- tetragonal NiCo3Fe4 (P4/mmm): PET-OMat-S (machine-learned potential) (remark: without LO-TO splitting) highest optical phonon frequency at Γ 286 cm-1
- wurtzite GaP, +1.8% shear, axes [0001] and [11-20]: GW (G0W0@PBEsol) calculated smallest valence-to-conduction band gap at the same k-point 2.109 eV [experimental value: GaP (P63mc): band gap = 2.19 eV (nanostructure, film, 10 K, photoluminescence excitation)]
- MgAl2SiO6 (P-3m1), +3% biaxial strain in the (0001) plane: LDA (VWN) hole conductivity effective mass (directional harmonic mean) 1.280 mₑ
- rhombohedral SnSb2Se2Te2 (R3m), ε_[1-100] = +2%, uniaxial: rev-vdW-DF2 strain-induced change in total energy 1.827 meV per atom, uniaxial stress σ (positive in tension) 0.993 GPa